DFT results

We ran DFT-PBE on an ultrathin sheet of Janus PtSSe (1 monolayer) (remark: doubtful) and found that its CBM depth below vacuum is 4.80 eV.
We ran PBE+D3(BJ) on a (110)-oriented β-magnesium silicide surface (4.5 Å slab) and found that its calculated lowest direct bandgap is 0.521 eV. In the lab, bulk Mg2Si (fluorite, Fm-3m) shows a smallest direct gap of 2.1 eV (Γ15 to Γ1 transition, from optical spectra).
When an ultrathin sheet of 2H-tungsten ditelluride (4 layers thick) is calculated with DFT (LDA), the CBM depth below vacuum is 4.01 eV.
We ran DFT-PBE on a neutral vacant Sn site (Va_Sn) (site 1 of 2) in SnSi2Ge3 (space group P3m1) (36-atom supercell, referenced to the pure elements) and found that its formation energy is 1.38 eV.
We ran DFT-PBE on a neutral H interstitial defect (H_i) in germanium carbide (GeC) (space group Imm2) (Ge-rich environment, 30 atoms per supercell) and found that its formation energy is 0.02 eV.
We ran DFT-PBE on the (110) facet of silica (SiO2) (space group I-4) (12.5 Å slab) and found that its ⟨d_NN⟩ is 1.616 Å, its film thickness (nucleus to nucleus) is 11.90 Å and its shortest interatomic contact is 1.533 Å.
We ran PBEsol0 on a neutral vacant N site (Va_N) (next to 3 Si and 1 Zn) in zinc silicon nitride (ZnSiN2) (space group R3m) (-1.2% biaxial strain in the (0001) plane of the ordered structure, 28-atom supercell) and found that its calculated HOMO-LUMO energy gap ΔE_HL is 0.000 eV, its net spin magnetic moment per cell is 1 μ_B and its max. atomic spin moment m_s is 0.096 μ_B.
When a (100)-oriented NiAgIn4 surface (space group I422) (10.2 Å slab) is calculated with DFT-PBE, the surface energy γ is 0.47 J/m2.
We ran PBEsol+D3(BJ) on a (11-20)-oriented wurtzite indium phosphide surface (8.4 Å slab) (remark: doubtful: it includes the strain energy of another functional's geometry) and found that its surface energy γ is 0.85 J/m2. Measurements on InP (F-43m) find a surface energy of 0.86 J/m² (single crystal, (110) face, indentation bend fracture).
We ran CHGNet 0.3.0 (machine-learned potential) on dhcp Al (space group P63/mmc) and found that its V/N is 16.6 Å³ per atom. In experiments on Al (Fm-3m), the volume is 16.41 Å³/atom (diffraction).
When a (110)-oriented Pb2SSe surface (space group P4/mmm) (6.0 Å slab) is calculated with DFT-PBE, the CBM depth below vacuum is 2.83 eV.
When In3Al2P5 (space group R3m) is calculated with DFT-PBEsol, the c13 is 41.40 GPa, the c33 is 141.4 GPa, the c44 is 31.97 GPa, the Poisson's ratio (Voigt–Reuss–Hill average) is 0.287, the Vickers hardness H_V from an empirical formula is 5.524 GPa and the longitudinal sound speed in the polycrystalline material is 5.579 km/s.